{"formula": "tetragonal CeRhIn5", "sg": "P4/mmm", "xc": "r2SCAN", "volume [Å³/atom]": 23.7}
{"formula": "orthorhombic samarium scandate (SmScO3)", "sg": "Pnma", "case": "at the r²SCAN equilibrium geometry", "xc": "CAM-B3LYP", "remark": "4f levels left out", "calculated band gap [eV]": 9.46, "experimental value": "SmScO3 (Pnma): band gap = 5.55 eV (film, ellipsometry)"}
{"formula": "γ-silicon nitride", "sg": "Fd-3m", "xc": "RPBE", "volume [Å³/atom]": 8.6, "experimental value": "Si3N4 (P63/m): volume = 10.39 Å³/atom (150 K, diffraction)"}
{"formula": "wurtzite gallium nitride", "sg": "P63mc", "xc": "PBE", "remark": "of the electrons alone, at long wavelengths", "refractive index": 2.45, "birefringence": 0.0378, "experimental value": "refractive index = 2.5 (298 K)"}
{"formula": "LiIn", "sg": "Fd-3m", "xc": "MS2", "isotropic shear modulus [GPa]": 13.5, "isotropic Young's modulus [GPa]": 36.4, "isotropic Poisson's ratio": 0.346, "elastic constant C11 [GPa]": 43.8, "elastic constant C12 [GPa]": 37.2, "elastic constant C13 [GPa]": 37.2, "experimental value": "C11 = 55.89 GPa (single crystal, 293 K, ultrasonic), C12 = 41.69 GPa (single crystal, 293 K, ultrasonic)"}
{"formula": "fersmite (calcium metaniobate)", "xc": "HSEsol", "electronic permittivity": 4.15}
{"formula": "cubic perovskite rubidium cobalt fluoride", "xc": "PBE+U", "static permittivity": 7.7, "experimental value": "static permittivity = 6.14 (capacitance at 100 kHz)"}
{"formula": "cubic GdPd3", "sg": "Pm-3m", "xc": "PBE", "remark": "in its own antiferromagnetic order", "net moment [μB/atom]": 0.00, "experimental value": "saturation moment per atom = 1.75 μB (cubic AuCu3 type, 1.8 K, isothermal magnetisation)"}
{"formula": "YAP (yttrium orthoaluminate)", "xc": "RPBE", "remark": "of the electrons alone, at long wavelengths", "refractive index": 2.03, "birefringence": 0.0352, "experimental value": "refractive index = 1.95 (single crystal, at 370 nm, Ce-activated), size of the birefringence = 0.017 (single crystal, at 589 nm)"}
{"formula": "Cu3Au-type PdAu3", "xc": "r2SCAN+rVV10", "energy of formation [eV/atom]": -0.09, "experimental value": "PdAu3 (alloy, Fm-3m): formation enthalpy = -32 kJ/mol (298 K, direct reaction calorimetry)"}
{"formula": "Ti2GeC MAX phase", "sg": "P63/mmc", "xc": "MS2", "volume [Å³/atom]": 13.1}
{"formula": "CaIrO3", "sg": "Cmcm", "xc": "AM05", "net moment [μB/atom]": 0.06, "experimental value": "saturation moment per atom = 0.008 μB (polycrystal, 5 K, SQUID magnetometry)"}
{"formula": "rocksalt europium selenide", "xc": "revPBE+D3", "remark": "without LO-TO splitting", "top optical phonon [cm-1]": 151, "experimental value": "zone-centre TO phonon = 130 cm⁻¹ (cubic, 4.2 K, Raman scattering)"}
{"formula": "monoclinic BaNd2Ti3O10", "sg": "P21/m", "xc": "PBE", "remark": "of the electrons alone, at long wavelengths", "refractive index": 2.31, "birefringence": 0.121}
{"formula": "C", "sg": "Fd-3m", "xc": "rev-vdW-DF2", "isotropic shear modulus [GPa]": 520, "isotropic Young's modulus [GPa]": 1117, "isotropic Poisson's ratio": 0.0748, "elastic constant C11 [GPa]": 1054, "elastic constant C12 [GPa]": 130, "elastic constant C13 [GPa]": 130, "experimental value": "shear modulus = 535.7 GPa (diamond, 298 K, isotropic average), Young's modulus = 1140 GPa (single crystal, GHz ultrasonic interferometry), Poisson's ratio = 0.07 (diamond, CVD), C11 = 1076 GPa (diamond, 300 K), C12 = 124.7 GPa (diamond, single crystal, 250.2 K)"}
{"formula": "AsI3", "sg": "R-3", "xc": "r2SCAN+rVV10", "volume [Å³/atom]": 37.7, "experimental value": "volume = 40.19 Å³/atom (diffraction)"}
{"formula": "alpha-KHF2", "sg": "I4/mcm", "xc": "r2SCANh", "calculated least direct gap [eV]": 9.09}
{"formula": "rocksalt sodium bromide", "xc": "revPBE", "highest phonon at Γ with LO-TO splitting [cm⁻¹]": 186, "LO phonon at Γ [cm⁻¹]": 186, "experimental value": "zone-centre LO phonon = 209 cm⁻¹ (infrared reflectivity oscillator fit)"}
{"formula": "monoclinic Pr2Te4O11", "sg": "C2/c", "xc": "revPBE+D3", "lattice constant a [Å]": 12.762, "lattice constant b [Å]": 5.260, "lattice constant c [Å]": 16.302, "cell angle β [degrees]": 106.40}
{"formula": "orthorhombic cerium tritelluride (CeTe3)", "sg": "Cmcm", "xc": "revPBE+D3", "volume [Å³/atom]": 29.0, "experimental value": "CeTe3 (Ama2): volume = 31.13 Å³/atom (diffraction)"}
{"formula": "B3 aluminum phosphide", "xc": "vdW-DF2", "bulk modulus [GPa]": 75, "experimental value": "bulk modulus = 95 GPa"}
{"formula": "L21 Ru2VGe", "xc": "LAK", "remark": "in its own antiferromagnetic order", "net moment [μB/atom]": 0.00}
{"formula": "szomolnokite (FeSO4·H2O)", "xc": "RPBE", "energy of formation [eV/atom]": -1.04, "experimental value": "formation enthalpy = -1243 kJ/mol for FeH2SO5 (298.15 K, compiled experimental value)"}
{"formula": "tetragonal ytterbium orthovanadate (YbVO4)", "sg": "I41/amd", "xc": "r2SCAN, corrected for spin-orbit coupling", "calculated band gap [eV]": 0.73, "experimental value": "optical gap = 3.79 eV (at an unstated temperature, by optical absorption, on a single crystal)"}